Computed values

## Ag6SrSb2 (space group P4/mmm)
r²SCAN results
elastic stiffness C11: 95.1 GPa
elastic stiffness C12: 18.4 GPa
elastic stiffness C13: 59.9 GPa
elastic stiffness C33: 85.2 GPa
elastic stiffness C44: 12.3 GPa
elastic stiffness C66: 6.9 GPa

## C10H9Cl2NO3 (space group P-1)
r2SCAN+rVV10 results
number of electrons in occupied 2p states per C atom: 2.7
occupied C 2p band centre relative to the VBM: -4.99 eV
number of electrons in occupied 1s states per H atom: 0.7
occupied H 1s band centre relative to the VBM: -5.55 eV
number of electrons in occupied 2p states per O atom: 4.3
occupied O 2p band centre relative to the VBM: -3.99 eV

## Ga2InIr5Y2 (space group P4/mbm)
r²SCAN results
number of electrons in occupied 5p states per In atom: 2.2
E_F-referenced center of mass of the occupied In 5p partial DOS: -3.27 eV
number of electrons in occupied 4s states per Ga atom: 1.1
E_F-referenced center of mass of the occupied Ga 4s partial DOS: -7.81 eV
number of electrons in occupied 4p states per Ga atom: 2.2
E_F-referenced center of mass of the occupied Ga 4p partial DOS: -3.87 eV

## norsethite barium magnesium carbonate (space group R-3m)
r²SCAN results
mean Bader basin volume V_Bader of Ba: 23.9 Å³
mean Bader basin volume V_Bader of Mg: 4.6 Å³
mean Bader basin volume V_Bader of C: 3.3 Å³
mean Bader basin volume V_Bader of O: 14.4 Å³

## Cd2KCl5 (space group Cmcm)
r2SCAN+rVV10 results
principal EFG component V_zz at the K site: -1.10 ×10²¹ V/m²
asymmetry parameter η of the K EFG tensor: 0.08
abs(C_Q) for K: 1.60 MHz
frequency of the uppermost K NQR line: 0.801 MHz
principal EFG component V_zz at the Cd site: 6.24 ×10²¹ V/m²
asymmetry parameter η of the Cd EFG tensor: 0.25

## CoTaTe2 (space group P3m1)
r2SCAN+rVV10 results
atomic volume: 23.7 Å^3/atom
expt.: CoTaTe2 (P21/c): volume 22.21 Å³/atom (298 K, diffraction)

## Rh6RuMg (space group P4/mmm)
r²SCAN results
DOS(E_F): 0.86 per eV per atom

## NaRb3S2 (space group Ibam)
r2SCAN+rVV10 results
mean Bader basin volume V_Bader of Rb: 30.3 Å³
mean Bader basin volume V_Bader of Na: 10.0 Å³
mean Bader basin volume V_Bader of S: 45.1 Å³

## CuCeGe (space group P63/mmc)
r²SCAN results
J_s: 0.19 T
spin polarization of the density of states at the Fermi level: 79 %
expt.: saturation moment per atom 0.4 μB (powder, 4.2 K, magnetization to 35 T extrapolated to zero field)

## Mg3Rh2Ga4 (space group C2/m)
r²SCAN results
atomic volume: 16.4 Å^3/atom

## Au15Pt (space group P-6m2)
r²SCAN results
N(E_F) with SOC: 0.38 per eV per atom

## Ni2PdTe2 (space group C2/c)
r²SCAN results
bulk resistivity times mean free path along the axis where the product is largest: 21.5 ×10⁻¹⁶ Ω m²